| Formula | Space group | Case | Functional | Remark | Theoretical smallest direct gap [eV] | observed |
|---|---|---|---|---|---|---|
| orthorhombic ordered In0.5Ga0.5P0.5As0.5 | Pmn21 | (001) in-plane biaxial strain of +2% | PBEsol+D3(BJ) | doubtful: the gap is so narrow that the bands may be crossed or inverted | 0.068 | - |
| orthorhombic ordered GeZr0.5Ti0.5O3 | Pmm2 | - | PBEsol | - | 2.089 | - |
| ZrSi2O6 | C222 | - | PBE0@PBE | - | 7.778 | - |
| rhombohedral ScIn2AlO6 | R3 | - | PBEsol | - | 2.990 | - |
| TiO2 | P3221 | - | HSE06 | - | 5.206 | TiO2 (anatase, I41/amd): smallest direct gap 3.5 eV |
| ScInN2 | P4/mmm | +1.5% uniaxial strain along [001], other dimensions held | optB88-vdW | - | 0.393 | - |
| AlN | - | - | PBE0 | - | 6.282 | band gap 6.19 eV (7 K) |
| trigonal In5GaN6 | P31m | - | PBEsol | doubtful: the gap is so narrow that the bands may be crossed or inverted | 0.059 | - |
| tetragonal Li6ZnO4 | P42/nmc | (001) in-plane biaxial strain of +1% | mBJ | - | 5.513 | - |
| tetragonal Hf3SnO8 | P4/mmm | - | PBEsol0 | - | 3.725 | - |
| Pt3TeSSe4 | - | 2D form, uniaxial Δa/a_0 = -0.8%, with a the shortest lattice vector | HSE06@PBE | - | 1.541 | - |
| tetragonal ZrSnO4 | P-4m2 | - | HSE06@PBE | - | 3.349 | - |